DFT results

BaZn7O8 (P3m1) was studied in LAK (remark: doubtful), where its directionally averaged hole effective mass (harmonic mean) equals 3.960 m_e.
HfZr3Se12 (Cm) (+3% uniaxial strain along [010], other dimensions held) was studied in rVV10, where its directionally averaged hole effective mass (harmonic mean) equals 0.522 m_e, its E_strain equals 7.855 meV/atom and its uniaxial stress σ (positive in tension) equals 3.294 GPa.
Within GGA-PBEsol, β-PbCsBr₃ is found to have a directionally averaged hole effective mass (harmonic mean) of 0.199 m_e. As measured, PbCsBr3 (Pnma) has a hole mass of 0.24 m_e (single crystal, angle-resolved photoelectron spectroscopy).
Within r²SCAN, AuAgCs₆Se₂ (P6̄m2) is found to have a directionally averaged hole effective mass (harmonic mean) of 2.917 m_e.
Within mBJ, In₃YLa₂S₆ (C2/m) is found to have a directionally averaged hole effective mass (harmonic mean) of 0.446 m_e.
Within HSE, orthorhombic tridymite (SiO₂) (C222₁) (+3.6% shear strain between [001] and [100]) (remark: doubtful) is found to have a directionally averaged hole effective mass (harmonic mean) of 2.102 m_e.
C₃₀H₃₆Br₂N₂O₄ (P1̄) was studied in rVV10 (remark: doubtful), where its directionally averaged hole effective mass (harmonic mean) equals 3.427 m_e.
Within LAK, ScAgSe2 (R-3m) is found to have a directionally averaged hole effective mass (harmonic mean) of 0.349 m_e.
Within LAK, PbCO3 (Pmmn) (remark: doubtful) is found to have a directionally averaged hole effective mass (harmonic mean) of 2.886 m_e.
HgF (I4/mmm) was studied in HLE17, where its directionally averaged hole effective mass (harmonic mean) equals 4.077 m_e.
LuScO₃ (R3̄c) (on the lattice of YLuO3) was studied in SCAN, where its directionally averaged hole effective mass (harmonic mean) equals 0.830 m_e.
Within WC, NbTlF₈ (Amm2) (remark: doubtful) is found to have a directionally averaged hole effective mass (harmonic mean) of 0.903 m_e.
HfHg₃Se₂Br₆ (P2₁/c) (+2.25% shear strain between [100] and [010]) was studied in AM05 (remark: doubtful), where its directionally averaged hole effective mass (harmonic mean) equals 2.370 m_e.
Within GGA-PBEsol, TaNO (C2/m) (remark: doubtful) is found to have a directionally averaged hole effective mass (harmonic mean) of 1.058 m_e.
YScO4 (Cm) (-1% biaxial strain in the (001) plane) was studied in rSCAN, where its directionally averaged hole effective mass (harmonic mean) equals 2.237 m_e.
Within GGA-PBEsol, lapieite (NiCuSbS₃) (remark: doubtful: the gap is so narrow that the bands may be inverted) is found to have a directionally averaged hole effective mass (harmonic mean) of 0.571 m_e.